DFT results

Formula, Symmetry, Case, expt., Method, Remark, Result
PbZrS3, "Pnma, orthorhombic", n-type conduction, -, r2SCAN + SOC, -, highest power factor over relaxation time (300 K) 18 ×10¹⁰ W/(m K² s); highest power factor over relaxation time (600 K) 34 ×10¹⁰ W/(m K² s); highest power factor over relaxation time (900 K) 45 ×10¹⁰ W/(m K² s)
Ba2AgP, "R-3m, rhombohedral", -, -, r2SCAN+rVV10, -, rms displacement along one axis at 298 K (Ba) 0.129 Å; rms displacement along one axis at 298 K (Ag) 0.192 Å; rms displacement along one axis at 298 K (P) 0.132 Å
CsCoF3, "C2/m, monoclinic", -, -, r2SCAN+U, -, vibrational free energy (50 K) 38 meV/atom; vibrational free energy (100 K) 34 meV/atom; vibrational free energy (200 K) 17 meV/atom; vibrational free energy (298 K) -11 meV/atom; vibrational free energy (600 K) -136 meV/atom; vibrational free energy (1000 K) -361 meV/atom
CuPt-ordered In0.5Ga0.5P, -, -, -, r2SCAN + SOC, -, "undoped conductivity over relaxation time (a, 600 K) 0.00015 ×10¹⁸ per Ω m s; undoped conductivity over relaxation time (a, 900 K) 0.0089 ×10¹⁸ per Ω m s; undoped conductivity over relaxation time (c, 600 K) 6.6e-05 ×10¹⁸ per Ω m s; undoped conductivity over relaxation time (c, 900 K) 0.0037 ×10¹⁸ per Ω m s"
B2 NiSi, Pm-3m, -, NiSi (Pnma): plasma energy = 3.8 eV (Drude fit to optical constants), r²SCAN, -, plasma energy 5.9 eV; root mean square Fermi speed 0.83 ×10⁶ m/s; states of both spins at Fermi level 0.21 per eV per atom; electron phonon coupling lambda 0.48; transport electron phonon coupling 0.61; phonon energy below which half of the transport coupling lies 12 meV
AgBi2RhO6, "R3, rhombohedral", n-type conduction, -, r2SCAN + SOC, "The undoped crystal's own electrons and holes change the coefficient by 10 μV/K or more up to 10¹⁹ per cm³ at 300 K, up to 10²⁰ at 600 K and up to 10²⁰ at 900 K, and the second set's often at heavier doping and lower temperature too. Those values hang on the gap, and on giving electrons and holes the same relaxation time. r2SCAN usually makes a gap too narrow. HSE06 gives these bands a gap of 0.86 eV", Seebeck coefficient at 300 K (doping 1e+18 per cm³) -296 μV/K; Seebeck coefficient at 300 K (doping 1e+19 per cm³) -370 μV/K; Seebeck coefficient at 300 K (doping 1e+20 per cm³) -193 μV/K; Seebeck coefficient at 300 K (doping 1e+21 per cm³) -63 μV/K
Cu2Al2TeSe3, "C2, monoclinic", -, -, r2SCAN + SOC, -, "undoped conductivity over relaxation time (best conducting, 900 K) 0.0014 ×10¹⁸ per Ω m s; undoped conductivity over relaxation time (second, 900 K) 0.0014 ×10¹⁸ per Ω m s; undoped conductivity over relaxation time (third, 900 K) 0.0014 ×10¹⁸ per Ω m s"
zircon-type SmVO4, -, n-type conduction, -, HSE06, -, Seebeck coefficient at 600 K (doping 1e+18 per cm³) -593 μV/K; Seebeck coefficient at 600 K (doping 1e+19 per cm³) -396 μV/K; Seebeck coefficient at 600 K (doping 1e+20 per cm³) -206 μV/K; Seebeck coefficient at 600 K (doping 1e+21 per cm³) -66 μV/K